{"compound": "Co5Ni3Mn2", "space_group": "#38", "method": "r2SCAN", "remark": "doubtful: it includes the strain energy of another functional's geometry", "energy of formation [eV/atom]": 0.11}
{"compound": "Ti5SSe5Te4", "space_group": "P3m1", "system": "on the lattice of Hf5SSe5Te4", "method": "r²SCAN+D3(BJ)", "density of states within about 0.4 eV of the Fermi level [states/eV per atom]": 0.583}
{"compound": "BaRhIrSn2", "space_group": "I-4m2", "system": "+1.2% biaxial strain in the (100) plane", "method": "PBEsol", "density of states within about 0.2 eV of the Fermi level [states/eV per atom]": 0.406, "energy relative to the unstrained cell [meV/atom]": 2.415, "mean in-plane stress, positive in tension [GPa]": 1.343}
{"compound": "Ag2SnWO6", "space_group": "R3", "method": "LDA", "remark": "doubtful: it includes the strain energy of another functional's geometry", "energy of formation [eV/atom]": -1.52}
{"compound": "SnZrMoSe6", "space_group": "#156", "method": "optB88-vdW", "density of states within about 0.2 eV of the Fermi level [states/eV per atom]": 0.284}
{"compound": "PbZrN2", "space_group": "I-42d", "method": "OFR2", "volume [Å³/atom]": 18.3}
{"compound": "HfSnS4", "space_group": "#164", "method": "r²SCAN+D3(BJ)", "volume [Å³/atom]": 22.7}
{"compound": "ZnY2SiN4", "space_group": "#121", "method": "HSE06", "theoretical band gap [eV]": 1.91}
{"compound": "SrHfSb2O8", "space_group": "#164", "method": "AM05", "remark": "doubtful: it includes the strain energy of another functional's geometry", "energy of formation [eV/atom]": -1.97}
{"compound": "HoBi2O4Cl", "space_group": "P4/mmm", "method": "SevenNet-0 (machine-learned potential)", "volume [Å³/atom]": 17.2, "observed": "volume = 16.46 Å³/atom (diffraction)"}
{"compound": "Al6Si5", "space_group": "#167", "system": "+1% uniaxial strain along [0001]", "method": "r2SCAN", "volume [Å³/atom]": 19.3}
{"compound": "U2N2Se", "space_group": "#164", "method": "PBEsol", "energy of formation [eV/atom]": -1.47}